Computed values

When bcc indium metal is calculated with LDA, the volume per atom is 25 Å3/atom. In experiments on In (I4/mmm), the volume is 26.02 Å³/atom (diffraction).
We ran PBE on monoclinic ordered NiGe₀.₅Si₀.₅ [P2₁/m, no. 11] (at 4 GPa) and found that its volume per atom is 13 Å3/atom.
When rhombohedral ordered GaTe₀.₅Se₀.₅ [R3m, no. 160] is calculated with PBE+D3(BJ), the volume per atom is 27 Å3/atom.
We ran PBEsol+D3 on hexagonal Zn₂In₂O₅ [P6₃/mmc, no. 194] (+2% biaxial strain in the (0001) plane) and found that its volume per atom is 13 Å3/atom.